Within PBEsol, NbCoPtSi2 [I-4m2] (remark: doubtful) is found to have a density of states within about 0.4 eV of the Fermi level of 0.636 states/eV per atom.
A (010)-oriented surface of ordered Hf0.5Ti0.5Si [Pmc21] (10.3 Å thick) was studied in PBE, where its mean distance to the nearest neighbour equals 2.516 Å, its distance between the film's outermost nuclei equals 9.333 Å and its shortest distance between two atoms equals 2.388 Å.
Experimentally, GeSe (orthorhombic layered, Pnma) has an ionisation energy of 5.48 eV (XPS). An atomically thin sheet of alpha-GeSe [Pnma] (2L) was studied in LDA, where its ionization potential equals 4.4 eV.
Within r²SCAN, Hg3Sn [C2/m] (remark: doubtful: it includes the strain energy of another functional's geometry) is found to have a formation energy of 0.1 eV per atom.
The (10-10) surface of Cu2Al3 [P-3m1] (10.8 Å film) was studied in PBE, where its surface energy equals 1.4 J/m².
Within PBEsol, ordered PbS0.5Se0.5 [Pmn21] is found to have a lattice constant a of 4.237 Å, a lattice constant b of 12.01 Å, a lattice constant c of 4.241 Å, a density of 8.082 g/cm³, a mean distance to the nearest neighbour of 2.947 Å and a shortest distance between two atoms of 2.917 Å.
Within LDA, the (11-20) surface of BeZn2S3 [P3m1] (7.3 Å film) is found to have an ionization potential of 6.4 eV.
In the lab, TiSi (Pnma) shows a band gap of 0 eV (metallic, no gap). TiSi [P63/mmc] was studied in PBE, where its calculated band gap equals 0.0 eV.
Measurements on AlAs (F-43m) find an ionisation energy of 6 eV. A (110)-oriented surface of zincblende AlAs [F-43m] (12.2 Å thick) was studied in PBEsol, where its ionization potential equals 5.4 eV.
A sheet of SnSSe [P63mc] (2 layers) was studied in rev-vdW-DF2, where its calculated smallest direct gap equals 1.115 eV.
Neutral antisite Nb on the La sublattice in Ba2LaNbO6 [C2/m] (simulation box of 40 atoms) was studied in r²SCAN (remark: doubtful: the moment doesn't fit the electron count, so bands are partly filled on this k-mesh), where its net spin moment of the cell equals 0.889 μB and its largest spin moment on one atom equals 0.371 μB.
Within PBE+D3(BJ), an atomically thin sheet of GeP [C2/m] (1-layer) is found to have a formation energy of 0.1 eV per atom.
The (11-20) surface of GaAlSbAs [R3m] (6.3 Å film) was studied in r²SCAN+D3(BJ), where its ionization potential equals 5.2 eV.
Measurements on undoped SnS2 (hexagonal, P-3m1) find a band gap of 2.3 eV. S-site Se in SnS2 [I41/amd] (1 of 16 replaced) was studied in PBEsol+D3(BJ), where its calculated widest gap near the Fermi level equals 0.998 eV and its calculated gap between filled and empty levels equals 0.998 eV.
Within PBEsol, a neutral As vacancy in In3P2As [Imm2] (30-atom cell) is found to have a mean outward shift of the defect site's first shell of neighbours of -0.292 Å and a largest shift of a host atom of 0.536 Å.
Within CHGNet 0.3.0 (machine-learned potential), VMn2Si [Fm-3m] is found to have a volume of 11 Å³ per atom.